When TiVO4 (I-4m2) (started as Imm2) is calculated with PBEsol, the magnetic moment is 0.2 μ_B/atom.

When monoclinic ZrO2 (P21/c) is calculated with LDA, the unit-cell parameter a is 5.062 Å, the b-axis length is 5.159 Å, the unit-cell parameter c is 5.225 Å, the calculated density is 6.082 g/cm^3, the conventional-cell β is 99.47 deg and the largest Zr–ligand distance in the first coordination shell is 2.220 Å. Measurements on it find a = 5.147, b = 5.204, c = 5.313 Å (X-ray powder diffraction, on the paper's own axes) and a density of 5.68 g/cm³ (α, monoclinic, 293 K).

We ran PBE+D3 on nitratine (sodium nitrate) (#167) ((0001) plane strained biaxially by +1.2%) and found that its mean atomic volume is 13 Å³/atom. Experiment gives unstrained NaNO3 (R-3c) a volume of 12.48 Å³/atom (293 K, diffraction).

We ran LDA on B5N8Sb3 (#156) and found that its mean atomic volume is 11 Å³/atom.

When Ru3Co6Ni5 (P3m1) is calculated with SevenNet-0 (machine-learned potential), the lowest zone-center optical phonon frequency (negative if imaginary) is 26.57 cm-1.

We ran MACE-MPA-0 (machine-learned potential) on cadmium pyroantimonate (Cd2Sb2O7) (#227) and found that its mean atomic volume is 13 Å³/atom.

When HfSi2Ti (#11) is calculated with PBEsol, the mean atomic volume is 16 Å³/atom.

When Ta3W2C5 (Immm) (-0.5% biaxial strain in the (001) plane) is calculated with PBE, the density of states N(E) averaged over approximately E_F ± 0.2 eV is 0.385 states/eV per atom, the elastic strain energy is 1.127 meV/atom and the average of the two in-plane principal stresses (tension taken as positive) is -3.399 GPa.

We ran GFN1-xTB (tight binding) on AlB5As6 (Pm) and found that its mean atomic volume is 14 Å³/atom.

We ran WC on SnGe6Si (R3m) and found that its density of states N(E) averaged over approximately E_F ± 0.2 eV is 0.031 states/eV per atom.

When chalcopyrite As2BeSn is calculated with PET-OMAD-S+D3(BJ) (machine-learned potential), the mean atomic volume is 21 Å³/atom.

We ran PBEsol on an atomically thin sheet of GaInS2 (remark: doubtful) and found that its ionization potential (IP) is 6.6 eV.

We ran LDA on AsGa3P2 (#44) and found that its G_VRH is 52.48 GPa and its VRH Young's modulus is 130.4 GPa.

When CSi7 (#8) is calculated with PBEsol, the mean atomic volume is 17 Å³/atom.

We ran MACE-MPA-0 (machine-learned potential) on Al4AsP3 (#160) and found that its bulk modulus B_0 is 94 GPa.

When AlBi2Cl2Nb (#10) is calculated with PBE+D3(BJ), the formation energy is -0.3 eV atom⁻¹.

We ran PBEsol on moganite (silicon dioxide) and found that its mean atomic volume is 13 Å³/atom. Experiment gives it a volume of 12.67 Å³/atom (298 K, diffraction).

We ran PBEsol on AsGaInSb (#156) and found that its calculated density is 5.572 g/cm^3, its average distance from each atom to its closest neighbor is 2.554 Å, its unit-cell parameter a is 4.301 Å, its unit-cell parameter c is 7.092 Å and its mean distance d_avg of the 4 nearest atoms from the In site is 2.686 Å.

We ran rVV10 on cobalt phosphorus trisulfide (CoPS3) (#5) (remark: not the ground state) and found that its mean atomic volume is 18 Å³/atom.

When CoSiTi (#189) is calculated with PBEsol, the formation energy is -0.9 eV atom⁻¹.

We ran r2SCAN on silver pyrovanadate (Ag4V2O7) (#164) and found that its orientationally averaged effective hole mass (harmonic average) is 1.754 m0.

When B1 lead(II) telluride ((111) plane strained biaxially by +0.8%) is calculated with LDA, the mean atomic volume is 33 Å³/atom. In the lab, unstrained PbTe (Fm-3m) shows a volume of 33.36 Å³/atom (120 K, diffraction).

We ran MACE-MPA-0 (machine-learned potential) on InLiS (#12) and found that its mean atomic volume is 27 Å³/atom.

We ran PBEsol on O5SnW (#26) and found that its mean atomic volume is 16 Å³/atom.